{"compound": "Sb2O5", "space_group": "Fdd2", "system": "+2% biaxial strain in the (001) plane, other dimensions held", "method": "DFT-r2SCAN", "remark": "without LO-TO splitting", "highest zone-center phonon frequency [cm⁻¹]": 880}
{"compound": "titanium vanadium oxide (TiV2O4)", "space_group": "Imma, No. 74", "method": "DFT-r2SCAN", "remark": "without LO-TO splitting", "highest zone-center phonon frequency [cm⁻¹]": 658}
{"compound": "TaRhIrAl intermetallic", "space_group": "Pmmm, No. 47", "method": "DFT-PBEsol", "remark": "without LO-TO splitting", "highest zone-center phonon frequency [cm⁻¹]": 316}
{"compound": "MoNi intermetallic", "space_group": "P21/m, No. 11", "method": "EAM (force field)", "remark": "without LO-TO splitting", "highest zone-center phonon frequency [cm⁻¹]": 260}
{"compound": "YRhC2", "space_group": "Amm2", "system": "+2% uniaxial strain along [010]", "method": "DFT-HSE06", "remark": "without LO-TO splitting", "highest zone-center phonon frequency [cm⁻¹]": 1469}
{"compound": "magnesium cadmium zinc selenide (MgCdZn4Se6)", "space_group": "Pmm2, No. 25", "method": "DFT-PBEsol", "remark": "without LO-TO splitting", "highest zone-center phonon frequency [cm⁻¹]": 330}
{"compound": "HfZrCN", "space_group": "P4/mmm, No. 123", "method": "PET-OMAD-S (machine-learned potential)", "remark": "without LO-TO splitting", "highest zone-center phonon frequency [cm⁻¹]": 571}
{"compound": "strontium gold arsenide (SrAuAs)", "space_group": "P63/mmc, No. 194", "method": "HISS", "remark": "without LO-TO splitting", "highest zone-center phonon frequency [cm⁻¹]": 152}
{"compound": "MgAg4Sn", "space_group": "F-43m", "method": "MACE-MPA-0 (machine-learned potential)", "remark": "without LO-TO splitting", "highest zone-center phonon frequency [cm⁻¹]": 216}
{"compound": "β-InSe", "system": "+1% uniaxial strain along [1-100]", "method": "PET-OMat-S+D3(BJ) (machine-learned potential)", "remark": "without LO-TO splitting", "highest zone-center phonon frequency [cm⁻¹]": 220, "experimental value": "unstrained InSe (P63/mmc): highest zone-centre phonon = 226.7 cm⁻¹ (single crystal, Raman)"}
{"compound": "Mg5STe4", "space_group": "I-4m2, No. 119", "method": "DFT-r2SCAN", "remark": "without LO-TO splitting", "highest zone-center phonon frequency [cm⁻¹]": 317}
{"compound": "NiPtCu8 intermetallic", "space_group": "P4/m, No. 83", "system": "-0.8% biaxial strain in the (001) plane", "method": "DFT-PBEsol", "remark": "without LO-TO splitting", "highest zone-center phonon frequency [cm⁻¹]": 255}